Nd2NiO4 (I4/mmm), +1% biaxial strain in the (110) plane | PET-OMat-S (machine-learned potential) | atomic volume 14 Å³/atom [measured: unstrained Nd2NiO4 (I4/mmm): volume = 12.96 Å³/atom (diffraction)]
orthorhombic calcium zirconium titanium oxide (Ca2ZrTiO6) (Amm2) | SevenNet-l3i5 (machine-learned potential) (remark: doubtful: it relaxed to a cell whose proportions differ from the given one's by over 8%; without LO-TO splitting) | top zone-centre optical mode 789 cm-1